DFT results

Task: estimate the HSE12s result for a (010)-oriented MgZn2Te3 surface in Cc (6.6 Å slab).
Answer: calculated bandgap energy 2.62 eV

Task: estimate the N12-SX result for a (10-11)-oriented strontium oxide surface in P63/mmc (11.9 Å slab).
Answer: calculated bandgap energy 3.07 eV
In the lab, bulk SrO (phase not stated) shows a band gap of 5.7 eV (indirect, approximate).

Task: estimate the HSE06 result for the (110) surface of NbNiSn in F-43m (10.5 Å film).
Answer: calculated bandgap energy 0.00 eV

Q: What does PBEsol+DMFT give for the (001) surface of Ti5MnIr6 in P2/m (6.6 Å film) (remark: not the ground state)?
A: The calculated bandgap energy is 0.00 eV.

Task: estimate the r²SCAN result for a (100)-oriented Ca2Pt2In surface in C2/c (9.7 Å slab).
Answer: calculated bandgap energy 0.00 eV

Task: estimate the PBEsol result for a (10-10)-oriented Ti4Nb3Pt2 surface in P-3m1 (7.7 Å slab).
Answer: calculated bandgap energy 0.00 eV

Task: estimate the PBEsol result for Mg3ZnC4N8 in C2.
Answer: calculated bandgap energy 3.76 eV

Task: estimate the HISS+SOC result for the (100) surface of VTe4 in P4/mcc (6.4 Å film).
Answer: calculated bandgap energy 0.00 eV

Task: estimate the r²SCAN result for a (111)-oriented CuSn2 surface in Fm-3m (11.1 Å slab).
Answer: calculated bandgap energy 0.00 eV

Q: What does HSE06 give for a freestanding sheet of Pb2HgO2Cl2 in C2/m (2 monolayers)?
A: The calculated bandgap energy is 3.53 eV.

Q: What does LDA give for a freestanding sheet of ScSbSe3 in R3m (1L)?
A: The calculated bandgap energy is 1.17 eV.

Q: What does HSE06 give for CdHg3Te4 in Pmn21?
A: The calculated bandgap energy is 0.32 eV.

Q: What does HSE06 give for the (100) surface of InGa2As3 in C2 (12.3 Å film)?
A: The calculated bandgap energy is 1.44 eV.

Q: What does HSE03 give for a (010)-oriented Fr2Na3I5 surface in C2/m (4.9 Å slab)?
A: The calculated bandgap energy is 4.29 eV.

Task: estimate the HSE06 result for a (010)-oriented InGa4As4Sb surface in Cm (4.1 Å slab).
Answer: calculated bandgap energy 2.03 eV

Task: estimate the HISS result for a (010)-oriented MgPdF4 surface in Cmmm (10.0 Å slab).
Answer: calculated bandgap energy 0.00 eV

Task: estimate the GW (G₀W₀@r²SCAN) result for alpha-bismuth oxide.
Answer: calculated bandgap energy 3.01 eV
When it is measured, the optical gap is 2.79 eV (at an unstated temperature, by diffuse reflectance, on a powder of microrods).

Q: What does HSE03 give for a (11-20) film of HfZrBiSb (about 10 Å thick, with Pb for the outermost Bi)?
A: The calculated bandgap energy is 0.00 eV.

Q: What does PBE0-1/3 give for Mg2Zn2SSe3 in Cm?
A: The calculated bandgap energy is 3.96 eV.

Task: estimate the optB86b-vdW result for Zn3Cd2S4Se in P1.
Answer: calculated bandgap energy 1.33 eV

Q: What does HSE12 give for a (11-20)-oriented HgZn4S3Te2 surface in R3m (6.1 Å slab)?
A: The calculated bandgap energy is 2.85 eV.

Q: What does LDA give for a freestanding sheet of MgZnBi in C2/m (2 monolayers)?
A: The calculated bandgap energy is 0.00 eV.

Task: estimate the PBEsol result for Al4N2AsP in Cc.
Answer: calculated bandgap energy 0.00 eV

Q: What does HSE06 give for Sr4Au4BiSb in P4/m?
A: The calculated bandgap energy is 0.00 eV.